According to DFT-LDA, WVN (space group R3m) has a computed VBM–CBM gap of 0.00 eV. Experimentally, unstrained AlP (zincblende, F-43m) has a band gap of 2.45 eV (298 K, indirect). According to HSE06@PBE, zincblende aluminium phosphide (space group F$\bar{4}$3m) (+1% uniaxial strain along [001]) has a computed VBM–CBM gap of 2.27 eV. At the DFT (PBEsol) level, rocksalt lutetium monosulfide shows a computed VBM–CBM gap of 0.00 eV. In the lab, SbCuS2 (Pnma) shows a band gap of 1.5 eV. At the DFT (PBEsol) level, SbCuS$_{2}$ (space group P3m1) shows a computed VBM–CBM gap of 0.33 eV. In the lab, B (β-rhombohedral, R-3m) at ambient pressure shows a band gap of 1.45 eV (indirect interband, 10B enriched, extrapolated to 0 K). At the HSE06@PBE level, α-B (space group R-3m) (at 2.5 GPa) shows a computed VBM–CBM gap of 1.82 eV. In experiments on BeO (P63mc) at ambient pressure, the band gap is 10.4 eV. According to SCAN, wurtzite beryllia (at 20 GPa) has a computed VBM–CBM gap of 9.48 eV. Measurements on Ga3AlN4 (alloy, P63mc) find a band gap of 3.95 eV (film, 106 nm, 300 K, spectroscopic ellipsometry). At the DFT (PBEsol) level, Ga$_{3}$AlN$_{4}$ (space group P3m1) shows a computed VBM–CBM gap of 2.31 eV. According to GW (G0W0 from PBEsol), CaMg3O4 (space group Pm-3m) has a computed VBM–CBM gap of 5.82 eV. According to DFT (PBEsol), ZrTi$_{3}$N$_{4}$ (space group P4/mmm) has a computed VBM–CBM gap of 0.00 eV. At the DFT-LDA level, AuBaAs (space group P-6m2) shows a computed VBM–CBM gap of 0.00 eV. Measurements on unstrained BN (phase not stated) find a band gap of 5.9 eV (298 K). According to GW (G0W0 from PBE), w-BN (space group P63mc) (+4.5% shear strain between [1-100] and [0001]) has a computed VBM–CBM gap of 6.66 eV. Experimentally, unstrained MgO (Fm-3m) has a band gap of 7.8 eV. At the HSE06@PBE level, MgO (magnesia) (+1.5% shear strain between [001] and [110]) shows a computed VBM–CBM gap of 6.41 eV.